DFT results

1. CuIn2Al3O8 [No. 8]: PBE N(E) within ~0.4 eV of EF 0.114 states/eV per atom, spin polarization near EF -22.20 %, largest single-site spin moment (m_max) 0.090 μB
2. HfAg5Sn2 [Pmm2]: MACE-MPA-0 (machine-learned potential) lowest zone-centre optic mode frequency (negative when imaginary) 41.86 cm^-1
3. α-titanium: GFN1-xTB (tight binding) bulk elastic modulus 153 GPa [experimental value: bulk modulus = 107.3 GPa (hcp, single crystal, 298 K, adiabatic)]
4. B2AlP2As [P3m1], +2.4% uniaxial strain along [0001]: PBE lowest zone-centre optic mode frequency (negative when imaginary) 105.9 cm^-1
5. Mo6NiRh [No. 200], biaxial ε∥ = +1%, (110) plane: PET-OMAD-S (machine-learned potential) strain energy per atom 3.275 meV/atom, half-trace of the in-plane stress tensor (compression negative) 3.578 GPa
6. ordered HgS0.5Se0.5 [No. 156], biaxial ε∥ = -0.75%, (0001) plane: Stillinger-Weber (force field) (remark: without LO-TO splitting) maximum zone-center phonon frequency (no LO-TO splitting) 341 cm^-1
7. BaHfNi4Al6 [No. 191], biaxial ε∥ = +1.2%, (0001) plane: PBEsol out-of-plane strain ε⊥ for the (0001) orientation -0.845 %
8. Cu2CdSnO4 [No. 12], biaxial ε∥ = -1.5%, (001) plane: PBE+U+D3(BJ) calculated lowest direct band-gap energy E_dir 0.515 eV
9. Sc2InN3 [No. 164], (0001)-plane biaxial strain: +2.4%, cell clamped out of plane: PBE calculated band gap 1.12 eV
10. CoNiSi4 [No. 123], biaxial ε∥ = -1%, (001) plane: GFN1-xTB (tight binding) volume 14.1 Å^3/atom
11. Ge2SnTiO6 [No. 123]: MACE-MPA-0 (machine-learned potential) (remark: without LO-TO splitting) maximum zone-center phonon frequency (no LO-TO splitting) 809 cm^-1
12. La2Ag4TlCd [No. 123]: WC+SOC N(E) within ~0.2 eV of EF 0.695 states/eV per atom
13. MgO2 [Pa-3]: LDA volume 9.1 Å^3/atom
14. Cd2ZnO3 [No. 12]: rev-vdW-DF2 calculated band gap 0.00 eV
15. Nb5N6 [No. 193], biaxial ε∥ = -2.4%, (10-10) plane: PBE c-axis length 10.15 Å, D_calc 7.640 g/cm3, ⟨dNN⟩ 2.119 Å, shortest Nb–X distance (X in the first shell) 2.102 Å, maximum distance from Nb to its first-shell neighbors 2.199 Å, out-of-plane strain ε⊥ for the (10-10) orientation 1.790 % [experimental value: unstrained Nb5N6 (P63/mcm): a = 5.193, c = 10.38 Å (diffraction)]
16. TiPtSe4 [No. 12]: PET-MAD-S 1.6 (machine-learned potential) (remark: doubtful: it includes the strain energy of another functional's geometry) enthalpy of formation -0.77 eV atom⁻¹